Simulation summary

HSE06@PBE predicts that the (100) surface of Bi2Se3 [Pnma] (11.7 Å film) has an IP of 5.58 eV. GGA-PBEsol gives the (010) surface of Ge3SSeTe [Cm] (7.9 Å film) an IP of 4.86 eV. RPBE predicts that a two-dimensional (2D) nanosheet of ZrSnS4 has an IP of 6.40 eV. RPBE+D3 gives a two-dimensional (2D) nanosheet of ordered InSe0.75S0.25 [Pmn21] (2 layers) (remark: doubtful) an IP of 5.58 eV. GGA-PBE gives Ca3In2As4(001) surface [Pnnm] (8.7 Å film) an IP of 4.04 eV. GGA-PBEsol gives the (001) surface of orthorhombic InS [Pnnm] (5.9 Å film) an IP of 5.51 eV. PBE+rVV10L gives a two-dimensional (2D) nanosheet of SbOBr (antimony oxybromide) [P4/nmm] (2 layers) an IP of 6.63 eV. HSE06@PBE gives the (0001) surface of ilmenite-type LiNbO3 [R-3] (14.2 Å film) an IP of 7.91 eV. GGA-PBE gives ordered CuIn0.5Al0.5O2(10-10) surface [P-3m1] (10.8 Å film) an IP of 4.93 eV. revPBE gives rutile tin dioxide(100) surface (9.5 Å film) an IP of 7.95 eV. In experiments on SnO2 (rutile, P42/mnm), the ionisation energy is 8.5 eV. GGA-PBEsol gives a (11-20) film of AlBN2 (about 9 Å thick ({110} on the underlying cubic axes)) an IP of 5.11 eV. HSE predicts that tetragonal zirconium dioxide(100) surface (5.4 Å film) has an IP of 5.92 eV. HSE06@PBE predicts that a (0001)-oriented film of Ga2O3 (gallium(III) oxide) (about 9 Å thick, with Lu for the outermost Ga) has an IP of 4.38 eV. GGA-PBE predicts that ordered In0.25Ga0.5Al0.25As(11-20) surface [R3m] (4.1 Å film) has an IP of 5.30 eV. WC gives the (11-20) surface plane of YAlO3 (yttrium orthoaluminate) [R-3c] (10.5 Å film) an IP of 6.47 eV. GGA-PBE predicts that ordered Cd0.5Hg0.5S0.5Te0.5(11-20) surface [P3m1] (8.7 Å film) has an IP of 5.47 eV. GGA-PBE predicts that wurtzite copper(I) chloride(10-10) surface (9.9 Å film) (remark: doubtful: the cells may differ in a second way, such as a distortion that only some of them made, so their differences needn't come from the stated change) has an IP of 5.44 eV. PBE0@PBE predicts that a two-dimensional (2D) nanosheet of Sn3TeSSe4 (remark: doubtful) has an IP of 6.05 eV. HSE06@PBE gives a two-dimensional (2D) nanosheet of AgP2BiSe6 [R-3] (1 layer) (remark: doubtful) an IP of 6.26 eV. GGA-PBE gives the (0001) surface of beta-Ge3N4 [P63/m] (7.7 Å film) an IP of 5.88 eV. HSE predicts that a two-dimensional (2D) nanosheet of Sb2SeTe2 [R3m] (2 layers) (remark: doubtful) has an IP of 4.70 eV. GGA-PBEsol gives YSc2N3(110) surface [I4/mmm] (6.9 Å film) an IP of 3.21 eV. GGA-PBEsol gives the (100) surface of InGaP2 [Pmn21] (6.0 Å film) an IP of 5.36 eV. r²SCAN+D4 gives KAgTe(100) surface [P4/nmm] (7.1 Å film) an IP of 3.80 eV. GGA-PBE predicts that In5NP2As2(11-20) surface [R3m] (4.2 Å film) has an IP of 5.29 eV. GGA-PBEsol gives Al2CS(11-20) surface [R3m] (3.4 Å film) an IP of 4.86 eV. PBE+rVV10L gives SiC3(11-20) surface [R3m] (5.6 Å film) an IP of 5.11 eV. HSE06+D3(BJ) predicts that a two-dimensional (2D) nanosheet of Sn2GeSe6 [C2/m] (2 layers) has an IP of 6.28 eV. GGA-PBE gives Li4NF(001) surface [I41/a] (9.8 Å film) an IP of 2.44 eV. HSE predicts that ordered Ga0.2Al0.8P(11-20) surface [R3m] (3.9 Å film) has an IP of 6.45 eV. PW91 gives a (010)-oriented film of PbCO3 (lead carbonate) (about 8 Å thick, with S for the outermost O) an IP of 5.39 eV. HSE06@PBE predicts that a two-dimensional (2D) nanosheet of 2H-tungsten disulfide [P63/mmc] (3 layers) has an IP of 5.41 eV. Experiment gives WS2 (R3m) an ionisation energy of 5.74 eV (film, 1 layer).